Calculated properties

* In2Al2AsP3 (P-4m2): PET-OMAD-S (machine-learned potential) ΔEf -0.3 eV atom⁻¹
* ordered Cd₀.₂Zn₀.₈Se (R3m), using the CdZn₄S₅ cell parameters: HSE06 computed energy band gap 2.4 eV [experimental value: Cd0.2Zn0.8Se (alloy, zincblende, F-43m): band gap 2.37 eV (film, 300 K, spectroscopic ellipsometry)]
* Sr₃Ti₂ZrO₉ (P3̄m1), biaxially strained by +2.4% in the (0001) plane, cell otherwise fixed: evGW@r²SCAN computed energy band gap 4.5 eV
* SrAuAs (P6₃/mmc): optB88-vdW (remark: without LO-TO splitting) highest Γ-point phonon frequency 157 cm-1
* BaPtCu (P6̄m2): PET-MAD-S 1.6 (machine-learned potential) volume 24 Å³ per atom
* Sc₂Se (I4/mmm), using the Sc₂Te cell parameters: PBEsol DOS within ~0.2 eV of EF 0.946 states/eV per atom
* AgInGeSe₄ (I4̄): HSE06 computed energy band gap 1.9 eV [experimental value: AgInGeSe4 (tetragonal): band gap 1.58 eV]
* 4H-carborundum, (101̄0) in-plane biaxial strain of -0.5%: HSE03 computed energy band gap 2.9 eV [experimental value: unstrained SiC (4H, P63mc): band gap 3.26 eV (below 5 K)]
* RbKNaRhH₆ (P3m1): PBEsol ε(0) 6
* InGa₃AlAs₅ (R3m): SevenNet-l3i5 (machine-learned potential) modulus of rigidity (Hill average) 27.97 GPa, Hill Young's modulus EH 72.14 GPa, elastic constant C11 97.87 GPa, elastic constant C12 37.68 GPa, elastic constant C13 34.86 GPa, elastic constant C33 103.6 GPa
* AuAg (I4₁/amd): r²SCAN+SOC volume 17 Å³ per atom
* SnGe₇Si₄ (P1), (001) in-plane biaxial strain of -0.8%: r2SCAN lowest optical-branch frequency at the BZ center (negative for an imaginary mode) 67.98 cm-1